DFT results

Crystal	Space group	System	measured	Theory	Remark	Calculated electronic band gap [eV]
Ir4NiAu	P4/mmm	-	-	WC	-	0.0
B2 YIr	Pm-3m	-	-	HSE06	doubtful	0.3
AgZnVO4	I-4	-	-	HSE06	-	3.6
ordered Zn0.5Cd0.5S	I-42d	-	-	HSE06	-	2.6
TaCuGeSi	P4/nmm	-	-	r2SCAN	-	0.0
MnGaSn	I4mm	-	-	PBEsol+SOC	-	0.0
Al3P2As	I-4m2	ε_biax = +3% in the (001) plane	-	r2SCAN	-	1.6
Nb5Cr	P4/mmm	-	-	PBEsol	-	0.0
Zn	C2/m	-	Zn (phase not stated): band gap 0 eV (a metal, no gap)	r2SCAN	-	0.0
LiTlHfF6	P312	-	-	HSE06	-	6.8
PdAuZn	I4mm	+2.25% biaxial strain in the (001) plane, other dimensions held	-	HSE12s	doubtful: it relaxed to a cell whose proportions differ from the given one's by over 8%	0.0
ZrRuFePb	F-43m	in the unit cell of ZrRuFeSn	-	r2SCAN	-	0.0
GaSb3Se3Te3	Pm	-	-	MS-B86bl	-	0.0
Ti5Ga	Cmmm	ε_[001] = +1%, uniaxial	-	r2SCAN	-	0.0
CuIn2SnBi	P3m1	-	-	HISS	-	0.0
Ba5Ca	P4/mmm	-	-	HISS	-	0.0
NaAgFeBr4	P2/m	-	-	PBEsol+DMFT	-	2.1
NaBiS2	I41/amd	-	NaBiS2 (alloy, Fm-3m): band gap 1.4 eV (nanostructure, optical absorption)	N12	-	1.1
AlSiP	R3m	ε_biax = +2.25% in the (11-20) plane	-	HSE06	-	1.6
InAl4Sb5	I-4m2	-2.4% biaxial strain in the (001) plane, other dimensions held	-	HSE03	-	1.4
LiCa2AgBr6	R3	+1.5% uniaxial strain along [1-100]	-	sX-LDA	-	4.4
ordered GaP0.5Sb0.5	R3m	+2.4% biaxial strain parallel to (0001), zero out-of-plane strain	-	r2SCAN	-	0.0
Cu2CaGeSe4	I-42m	-	-	LDA	-	0.5
chalcopyrite ZnSiP2	I-42d	+0.5% biaxial strain in the (001) plane	unstrained ZnSiP2 (chalcopyrite, I-42d): band gap 2.07 eV (pseudodirect)	HSE06	-	1.9